Computed values

| Formula | Symmetry | System | Theory | Remark | Result | observed |
|---|---|---|---|---|---|---|
| InAl2As3 | Imm2, No. 44 | - | DFT (PBE) | - | cell parameter a 4.151 Å; unit-cell parameter b 12.45 Å; c-axis length 5.875 Å | - |
| 2H-InAs | - | (10-10) surface, film 7.4 angstroms in thickness | RPBE | - | ionization potential (IP) 4.72 eV | InAs (F-43m): ionisation energy 5.42 eV |
| Mo4Se5S3 | P1 | neutral Se-on-S antisite (site 1 of 3), 24-atom cell, from the pure elements | r2SCAN+D3(BJ) | - | E_f 0.46 eV | - |
| GaAl5N6 | P31m | (10-10) surface, 14.1 Å film | PBE+D3 | - | electron affinity 2.94 eV | - |
| rocksalt RbCl | - | - | DFT (PBEsol) | - | volume per atom 35.0 A^3/atom | volume 35.63 Å³/atom (diffraction) |
| CoAl3 | Pm-3m, No. 221 | Pb_Al, substitution level 1/24 | DFT (PBEsol) | - | N(E) within ~0.4 eV of EF 0.462 states/eV per atom | - |
| KI | - | (001)-oriented slab, thickness ~10 Å, Na replacing the outermost K atoms | r2SCAN+D4 | - | electron affinity 2.15 eV | - |
| ZrTaWMoAl12 | Pmm2 | - | DFT (PBE) | - | N(E) within ~0.4 eV of EF 0.313 states/eV per atom | - |
| Y3Au4 | R-3, No. 148 | neutral N_i, simulation box of 28 atoms | DFT (PBEsol) | - | N(E) within ~0.4 eV of EF 0.572 states/eV per atom | - |
| FeCu | P4/mmm, No. 123 | (110) surface, film 8.7 angstroms in thickness | DFT (PBE) | - | WF 4.21 eV | - |
| ordered In0.25Ga0.75P0.5As0.5 | Cm, No. 8 | - | SevenNet-l3i5 (machine-learned potential) | - | E_f -0.34 eV/atom | - |
| CaMnSn | P4/nmm, No. 129 | (100) surface, film 11.1 angstroms in thickness | DFT (PBEsol) | not the ground state | WF 3.51 eV | - |
| Al2O3 | R-3, No. 148 | - | DFT (PBEsol) | - | volume per atom 9.0 A^3/atom | Al2O3 (R-3c): volume 8.49 Å³/atom (diffraction) |
| Hf2TiC3 | P-3m1, No. 164 | - | PET-OMat-S (machine-learned potential) | without LO-TO splitting | highest phonon wavenumber at q = 0 (without LO–TO splitting) 664 cm-1 | - |
| W | Im-3m | (110) surface, 11.2 Å film | PW91 | - | N(E) within ~0.2 eV of EF 0.696 states/eV per atom | - |
| CoCu | P63/mmc | (10-10) surface, 6.5 Å film | SevenNet-0 (machine-learned potential) | - | γ_surf 1.69 J/m² | - |
| ordered Hf0.5Zr0.5C | P-6m2, No. 187 | - | DFT (PBEsol) | - | volume per atom 12.4 A^3/atom | - |
| Sc3GaN4 | I4/mmm | (100) surface, 9.0 Å film | DFT (PBE) | - | electron affinity 2.88 eV | - |
| ScCuS2 | P3m1, No. 156 | (11-20) surface, film 5.6 angstroms in thickness | MACE-MPA-0 (machine-learned potential) | - | γ_surf 0.65 J/m² | - |
| ordered InTe0.5Se0.5 | P4/mmm, No. 123 | (110) surface, film 6.1 angstroms in thickness | DFT (PBE) | - | calculated band-gap energy 0.00 eV | - |
| ordered In0.5Ga0.5S0.5Se0.5 | R3m, No. 160 | two-dimensional (2D) nanosheet, 2-layer | PBE+D3(BJ) | - | electron affinity 4.62 eV | - |
| MnSe | P6_3/mmc, No. 194 | (10-10) surface, film 6.5 angstroms in thickness | DFT (PBE) | not the ground state | WF 4.74 eV | - |
| HfTi2N3 | I4/mmm | - | MACE-MPA-0 (machine-learned potential) | - | minimum optical phonon frequency ω_min at the Γ point (imaginary modes negative) 134.2 cm-1 | - |
| SiC | P3m1, No. 156 | - | DFT (r2SCAN) | - | cell parameter a 3.077 Å; c-axis length 12.59 Å | - |